a (010)-oriented BeAl₂SiN₄ surface (space group Pc, #7) was studied in HSE06, as a correction to r²SCAN+rVV10, where its ionisation energy calculated with HSE06 equals 6.75 eV and its depth of the HSE06 conduction band edge below the vacuum level at the most stable surface equals 0.33 eV.
Within HSE06, as a correction to r²SCAN+U+rVV10, a (010)-oriented BiGaO₃ surface (space group Pnma, #62) (remark: about 1.0 eV more on a face of like energy) is found to have an ionisation energy calculated with HSE06 of 5.84 eV and a depth of the HSE06 conduction band edge below the vacuum level at the most stable surface of 1.82 eV.
a (010)-oriented CuTa₃O₈ surface (space group C2/m, #12) was studied in HSE06, as a correction to r²SCAN+rVV10 (remark: a learned potential puts a cut that couldn't be used 0.22 J/m² lower), where its ionisation energy calculated with HSE06 equals 7.58 eV and its depth of the HSE06 conduction band edge below the vacuum level at the most stable surface equals 5.03 eV.
a (112̄0)-oriented Ba₃ZnTiWO₉ surface (space group P3m1, #156) (against: InP) was studied in HSE06, as a correction to r²SCAN (remark: about 1.4 eV less on a face of like energy), where its ionisation energy calculated with HSE06 equals 7.01 eV and its HSE06 electron affinity equals 2.62 eV.
a (100)-oriented holmium ferrite surface (space group Pnma, #62) was studied in HSE06, as a correction to r²SCAN+rVV10 (remark: about 0.3 eV more on a face of like energy; 4f levels left out), where its ionisation energy calculated with HSE06 equals 6.86 eV and its HSE06 electron affinity equals 3.22 eV.
Within HSE06, as a correction to r²SCAN+rVV10, a (011̄2)-oriented boron subarsenide surface (space group R3̄m, #166) is found to have an ionisation energy calculated with HSE06 of 6.46 eV and a HSE06 electron affinity of 3.06 eV.
Experiment gives SrTiO3 (cubic perovskite, Pm-3m) an ionisation energy of 7.5 eV ((001) face, photoelectron spectroscopy). Experiment gives SrTiO3 (perovskite, Pm-3m) an electron affinity of 4.1 eV (single crystal). Within HSE06, as a correction to r²SCAN+rVV10, a (110)-oriented cubic perovskite strontium titanium trioxide surface is found to have an ionisation energy calculated with HSE06 of 7.13 eV and a HSE06 electron affinity of 3.77 eV.
Within HSE06, as a correction to r²SCAN+rVV10, the (110) surface of MgTe (space group F-43m) is found to have an ionisation energy calculated with HSE06 of 6.34 eV and a depth of the HSE06 conduction band edge below the vacuum level at the most stable surface of 2.84 eV.
a (010)-oriented FeSbSe surface (space group P2₁/c, #14) was studied in HSE06, as a correction to r²SCAN+rVV10, where its ionisation energy calculated with HSE06 equals 5.31 eV and its HSE06 electron affinity equals 4.13 eV.
a (100)-oriented barium metatantalate surface (space group Pbam, #55) (against: InP) was studied in HSE06, as a correction to r²SCAN, where its ionisation energy calculated with HSE06 equals 7.09 eV and its HSE06 electron affinity equals 2.62 eV.
Within HSE06, as a correction to r²SCAN+rVV10, the (101̄0) surface of lithium calcium aluminium fluoride (LiCAF) is found to have an ionisation energy calculated with HSE06 of 10.79 eV and a depth of the HSE06 conduction band edge below the vacuum level at the most stable surface of 0.48 eV.
Within HSE06, as a correction to r²SCAN+rVV10, a (001)-oriented Zr₃SiO₈ surface (space group I4̄2m, #121) is found to have an ionisation energy calculated with HSE06 of 8.69 eV and a depth of the HSE06 conduction band edge below the vacuum level at the most stable surface of 3.03 eV.
a (110)-oriented RbInTe₂ surface (space group I4/mcm, #140) was studied in HSE06, as a correction to r²SCAN+rVV10 (remark: about 2.2 eV more on a face of like energy), where its ionisation energy calculated with HSE06 equals 3.55 eV and its depth of the HSE06 conduction band edge below the vacuum level at the most stable surface equals 1.72 eV.
a (010)-oriented samarium sesquioxide surface (space group C2/m, #12) was studied in HSE06, as a correction to r²SCAN (remark: 4f levels left out), where its ionisation energy calculated with HSE06 equals 5.43 eV and its HSE06 electron affinity equals 0.17 eV.
Within HSE06, as a correction to r²SCAN+rVV10, a (010)-oriented Ba₂TaN₃ surface (space group C2/c, #15) is found to have an ionisation energy calculated with HSE06 of 2.67 eV and a HSE06 electron affinity of -0.29 eV.
Within HSE06, as a correction to r²SCAN+rVV10, a (010)-oriented zinc tungsten oxide surface (space group P2/c, #13) is found to have an ionisation energy calculated with HSE06 of 8.14 eV and a HSE06 electron affinity of 3.74 eV.
a (010)-oriented CuSi₂P₃ surface (space group Cc, #9) was studied in HSE06, as a correction to r²SCAN+rVV10, where its ionisation energy calculated with HSE06 equals 5.19 eV and its HSE06 electron affinity equals 4.22 eV.
Within HSE06, as a correction to r²SCAN+rVV10, a (221)-oriented Ag₂CdSiTe₃Se surface (space group Cm, #8) (remark: a learned potential puts a cut that couldn't be used 0.08 J/m² lower) is found to have an ionisation energy calculated with HSE06 of 5.49 eV and a HSE06 electron affinity of 4.24 eV.
Within HSE06, as a correction to r²SCAN, the (001) surface of Ca3Al3N5 (space group P-1) is found to have an ionisation energy calculated with HSE06 of 5.61 eV and a HSE06 electron affinity of 1.79 eV.
a (011̄2)-oriented FeGa₂F₉ surface (space group P3̄c1, #165) was studied in HSE06, as a correction to r²SCAN+rVV10 (remark: edges about 0.4 eV higher on a face of like energy), where its ionisation energy calculated with HSE06 equals 12.28 eV and its depth of the HSE06 conduction band edge below the vacuum level at the most stable surface equals 6.85 eV.
As measured, SrSnO3 (Pnma) has an ionisation energy of 8.024 eV (film, 11 nm, in situ UPS). Within HSE06, as a correction to r²SCAN+rVV10, a (100)-oriented cubic perovskite strontium tin oxide surface (remark: from the mean of two faces 0.7 eV apart) is found to have an ionisation energy calculated with HSE06 of 5.74 eV and a depth of the HSE06 conduction band edge below the vacuum level at the most stable surface of 2.47 eV.
Within HSE06, as a correction to r²SCAN+rVV10, the (100) surface of LaLuO3 (space group Pnma) is found to have an ionisation energy calculated with HSE06 of 6.48 eV and a HSE06 electron affinity of 0.09 eV.
a (310)-oriented Ba₃SrTi₄O₁₂ surface (space group I4mm, #107) was studied in HSE06, as a correction to r²SCAN+rVV10 (remark: a learned potential puts a cut that couldn't be used 0.13 J/m² lower), where its ionisation energy calculated with HSE06 equals 6.51 eV and its HSE06 electron affinity equals 3.19 eV.